Computed values

Compound	Symmetry	System	Method	Remark	Result	expt.
Ti2Zr2Hf3N7	C2/m, no. 12	-	r2SCAN	-	average volume per atom 11.2 Å3/atom	-
CaMgSb	I4/mmm	-	r2SCAN	-	N(E) within ~0.4 eV of E_F 0.183 states/eV per atom	-
NiSe	-	slab model of the (110) surface, film thickness ~9 Å	BLYP	-	N(E) within ~0.2 eV of E_F 0.919 states/eV per atom	-
HfCoAl	P-62m	(10-10) surface, 11.8 Å film	SCAN+rVV10	doubtful: it includes the strain energy of another functional's geometry	surface energy γ 2.58 J/m^2	-
MoSrF6	C2, no. 5	-	PBEsol	-	optical reflectivity at a wavelength of 589 nm 5.364 %; 589 nm refractive index 1.603; imaginary part of the refractive index at 589 nm 0.000; 193 nm refractive index 1.700; imaginary part of the refractive index at 193 nm 0.711	-
WV3	Fm-3m, no. 225	(110) face, 4.3 Å thick layer	PET-OMat-S (machine-learned potential)	-	surface energy γ 2.58 J/m^2	-
Rh3Sn7	Im-3m	neutral Sn vacancy (7-fold site), 40-atom cell	r2SCAN+SOC	-	N(E) within ~0.4 eV of E_F 0.352 states/eV per atom	-
Cr5W4	I4/mmm, no. 139	(100) face, 8.9 Å thick layer	r2SCAN+rVV10	-	N(E) within ~0.2 eV of E_F 0.839 states/eV per atom	-
chalcopyrite CdGeP2	I-42d, no. 122	Bi_Ge, 1 of 10 replaced	TASK	-	total magnetic moment per cell 1 Bohr magnetons; largest on-site spin moment 0.097 Bohr magnetons	-
AgHg2InSe3S	Cm	-	PBEsol	-	calculated band gap E_g 0.00 eV	-
Cu4Pt	I4/mmm, no. 139	-	HSE06	-	N(E) within ~0.2 eV of E_F 0.242 states/eV per atom	-
Ru4Zr5Sc	P4/mmm, no. 123	Ta_Zr (site 3 of 3), 1 of 20 replaced	r2SCAN	-	energy of substitution 0.67 eV	-
NbMgCaN3	C2, no. 5	-	r2SCAN	-	average volume per atom 14.0 Å3/atom	-
RhIr	Pmmn, no. 59	(110) face, 11.0 Å thick layer	r2SCAN+SOC	-	surface energy γ 2.40 J/m^2	-
NiRbBr3	P63/mmc, no. 194	-	PBEsol	not the ground state	average volume per atom 27.9 Å3/atom	volume = 28.40 Å³/atom (diffraction)
NiRhSi4	C2/m, no. 12	-	optPBE-vdW	-	N(E) within ~0.4 eV of E_F 0.230 states/eV per atom	-